Computed values

DFT (r2SCAN) run on In2Al4As5Sb in P3m1, +1% biaxial strain in the (0001) plane finished: volume per atom = 26.1 Å³ per atom
BEEF-vdW run on CoIrRu4 in P3m1, #156, -0.8% uniaxial strain along [11-20] finished: volume per atom = 13.6 Å³ per atom
rSCAN run on CrNi2 in Fmmm (remark: doubtful) finished: volume per atom = 11.1 Å³ per atom
DFT-PBEsol run on CrNi6Sb in P4/mmm, #123, +0.8% uniaxial strain along [110] finished: volume per atom = 11.6 Å³ per atom
PET-OMat-S (machine-learned potential) run on AlMn2Zn in P4/mmm, #123 finished: volume per atom = 13.2 Å³ per atom
r²SCAN+rVV10 run on MoReS6Ti in P3m1, #156 finished: volume per atom = 18.2 Å³ per atom
DFT (r2SCAN) run on Al2BiGa3P4 in R3m, #160 finished: volume per atom = 22.3 Å³ per atom
DFT-PBEsol run on NbO10V3 in P1, #1, at 1.5 GPa finished: volume per atom = 12.3 Å³ per atom
MACE-MPA-0 (machine-learned potential) run on Fe2Mn2Pd3 in R3m, #160 (remark: not the ground state) finished: volume per atom = 14.0 Å³ per atom
PET-OMat-S (machine-learned potential) run on Pt2Si in I4/mmm, +2.4% biaxial strain in the (100) plane finished: volume per atom = 16.0 Å³ per atom [experimental value: unstrained Pt2Si (I4/mmm): volume 15.49 Å³/atom (diffraction)]
GFN1-xTB (tight binding) run on BiTe in Fm-3m, +0.75% biaxial strain in the (001) plane finished: volume per atom = 30.9 Å³ per atom [experimental value: unstrained BiTe (Fm-3m): volume 33.85 Å³/atom (diffraction)]
DFT (r2SCAN) run on NbNi in P4/mmm finished: volume per atom = 14.0 Å³ per atom
DFT (r2SCAN) run on Al2GeMnO6 in R3, #146 finished: volume per atom = 9.3 Å³ per atom
HISS run on FeV6W in Amm2, #38, +1% biaxial strain in the (001) plane finished: volume per atom = 13.0 Å³ per atom
DFT (r2SCAN) run on Ag3BiSe4 in Pmn21, #31 finished: volume per atom = 28.3 Å³ per atom
DFT-PBEsol run on Co2MnTa in P4/mmm, #123, spins up-up-down finished: volume per atom = 11.9 Å³ per atom
DFT (r2SCAN) run on MgCd3Ti4Bi4 in Amm2 finished: volume per atom = 22.9 Å³ per atom
HSE06+D3 run on C22H24S2 in P-1, #2, at 1.5 GPa finished: volume per atom = 8.4 Å³ per atom [experimental value: C22H24S2 (P-1) at ambient pressure: volume 9.79 Å³/atom (300 K, diffraction)]
DFT-PBEsol run on Br4I2K2Ti in C2/m, #12, at 3 GPa finished: volume per atom = 28.7 Å³ per atom
DFT-PBEsol run on AgGaS2 in P3m1, #156, -1.5% uniaxial strain along [11-20] finished: volume per atom = 18.2 Å³ per atom [experimental value: unstrained AgGaS2 (I-42d): volume 21.30 Å³/atom (diffraction)]
GFN1-xTB (tight binding) run on cubic TiS2 in Fd-3m finished: volume per atom = 18.8 Å³ per atom [experimental value: TiS2 (C2/m): volume 39.12 Å³/atom (diffraction)]
DFT-PBEsol run on In3S4 in C2/m, #12 finished: volume per atom = 22.2 Å³ per atom [experimental value: In3S4 (Fd-3m): volume 22.02 Å³/atom (diffraction)]
rev-vdW-DF2 run on laitakarite (Bi4Se3) finished: volume per atom = 30.7 Å³ per atom [experimental value: volume 30.08 Å³/atom (diffraction)]
hybrid DFT (HSE06) run on Hg2NI in P63/mmc finished: volume per atom = 28.5 Å³ per atom
r²SCAN+D3(BJ) run on Cl3Ge in R-3, #148, at 1 GPa finished: volume per atom = 27.2 Å³ per atom
DFT-PBEsol run on AuNiSn in I4/mmm, #139 finished: volume per atom = 17.0 Å³ per atom
PET-OMAD-S (machine-learned potential) run on ordered K0.5Na0.5AlGe in P4mm, #99 finished: volume per atom = 23.5 Å³ per atom
hybrid DFT (HSE06) run on CrInTe4 in P2/m finished: volume per atom = 30.0 Å³ per atom
DFT-PBEsol run on As3GaPSb3 in Cm, #8 finished: volume per atom = 25.8 Å³ per atom
DFT (r2SCAN) run on Sc3Sn in Pm-3m, #221 finished: volume per atom = 22.9 Å³ per atom
hybrid DFT (HSE06) run on ordered Mg0.5Cd0.5Y3Al2 in P4/mmm, #123 finished: volume per atom = 24.4 Å³ per atom
DFT (r2SCAN) run on NbTe4 in P4/mcc, #124, -0.75% biaxial strain in the (100) plane finished: volume per atom = 29.9 Å³ per atom [experimental value: unstrained NbTe4 (P4/mcc): volume 28.88 Å³/atom (diffraction)]